Compound & Symmetry & System & lab value & Functional & Mean atomic volume [Å³/atom] \\
\hline
TeO2 & Pmc21 & - & TeO2 (P41212): volume = 14.66 Å³/atom (diffraction) & PET-OMat-S+D3(BJ) (machine-learned potential) & 15.3 \\
LaRu2P2 & I4/mmm & - & - & HISS & 17.2 \\
tetragonal Hf$_{2}$TaCN$_{2}$ & I4/mmm & - & - & SCAN & 11.3 \\
rhombohedral AcRhH$_{6}$ & R-3m & -1% biaxial strain in the (0001) plane & - & DFT-PBEsol & 9.5 \\
BiNO2F6 & Cmmm & at 3 GPa & - & r2SCAN+D3(BJ) & 12.5 \\
Y4ZrNbZn6 & C2/m & - & - & vdW-DF-cx & 19.7 \\
rhombohedral BeZn$_{4}$S$_{2}$Se$_{3}$ & R3m & - & - & DFT-PBEsol & 20.1 \\
monoclinic MgPbHg$_{2}$S$_{4}$ & Cm & - & - & SevenNet-l3i5 (machine-learned potential) & 28.1 \\
monoclinic CoAsO$_{4}$ & C2/m & at 2 GPa & - & DFT (LDA) & 9.5 \\
tetragonal ordered YOCl$_{0.5}$I$_{0.5}$ & P4mm & - & - & DFT-r2SCAN & 21.4 \\
Ti6Al2O & Fm-3m & - & - & MS1 & 15.2 \\
cubic Mg$_{6}$GeO$_{8}$ & Fm-3m & - & - & DFT-r2SCAN & 9.8 \\
La4Te3SeCl4 & Fmm2 & - & - & HSE06+D3(BJ) & 33.9 \\
brookite titania & Pbca & - & volume = 10.72 Å³/atom (diffraction) & r2SCAN+D3(BJ)-ATM & 10.7 \\
rhombohedral lead hafnate (PbHfO$_{3}$) & R3m & - & PbHfO3 (Pbam): volume = 14.12 Å³/atom (diffraction) & WC & 14.3 \\
rhombohedral Hf$_{2}$CSe & R-3m & - & - & r2SCAN-L & 16.1 \\